Calculated properties

| Crystal | Symmetry | System | Method | Remark | Average electron effective mass [m0] | experimental value |
|---|---|---|---|---|---|---|
| Pb3F5Br | Cmc21 | at 4.5 GPa | r2SCAN meta-GGA | doubtful | 0.95 | - |
| hexagonal BN | - | +1.5% shear strain between [11-20] and [1-100] | non-SCC DFTB+LJ (tight binding) | - | 0.57 | - |
| BeBrCl | Ima2, orthorhombic | +2% uniaxial strain along [001] | DFT-LDA | - | 0.32 | - |
| AlB3N4 | Imm2 | at 4.5 GPa | GLLB-SC | - | 0.65 | - |
| CaZn5O6 | P3m1, trigonal | - | revPBE+D3(BJ) | - | 0.22 | - |
| 8H-ZnS | - | - | DFT-LDA | - | 0.17 | ZnS (F-43m): electron mass 0.2 m_e (infrared cyclotron resonance in pulsed fields) |
| HfSiC2 | Cm | - | DFT (PBEsol) | doubtful: the gap is so narrow that the bands may be inverted | 0.29 | - |
| RbAgO | I4/mmm, tetragonal | -1.5% biaxial strain in the (100) plane | WC | - | 0.50 | - |
| In3AlN4 | Pm | +1% uniaxial strain along [100] | mBJ | - | 0.17 | - |
| Sc2In2GaN5 | R3m, rhombohedral | +3% uniaxial strain along [0001] | r2SCAN meta-GGA | - | 0.39 | - |
| In5GaP6 | P31m | - | DFT (PBE) | - | 0.05 | - |
| Cu2InScO4 | P-3m1, trigonal | - | r²SCAN+D3(BJ) | - | 0.52 | - |
| SnMgO2 | P21/m, monoclinic | -1.5% biaxial strain in the (001) plane, other dimensions held | DFT (PBEsol) | - | 0.60 | - |
| TiSiO4 | Cmmm, orthorhombic | - | DFT (PBEsol) | - | 0.81 | - |
| Li2MgSi2O6 | R-3 | at 12 GPa | GLLB-SC | - | 0.55 | - |
| MgCd2S3 | Imm2, orthorhombic | - | SCAN | - | 0.21 | - |
| Ga2AlN3 | P63mc, hexagonal | - | DFT (PBE) | - | 0.21 | - |
| TiSi2GeO8 | P-1, triclinic | on the lattice of SnSi2GeO8 | DFT-LDA | doubtful | 1.98 | - |
| 3R-MoTe2 | R3m | - | optB88-vdW | doubtful | 0.87 | - |
| Sn2S3Se | Cm, monoclinic | +2.4% biaxial strain in the (100) plane | PBE+D3(BJ) | doubtful | 0.35 | - |
| SiC | P3m1, trigonal | - | GFN1-xTB (tight binding) | - | 0.60 | SiC (phase not stated): electron mass 0.6 m_e |
| tetragonal Ru2Si3 | P-4c2, tetragonal | - | DFT (PBEsol) | - | 1.44 | Ru2Si3 (orthorhombic, Pbcn): electron mass 3.9 m_e (derived from temperature dependence of transport, Hall mobility and Seebeck) |
| KNaSe | P4/nmm, tetragonal | on the lattice of NaAgSe | DFT (PBEsol) | - | 0.31 | - |
| KLaZr2O6 | Pmm2 | - | DFT (PBE) | - | 0.82 | - |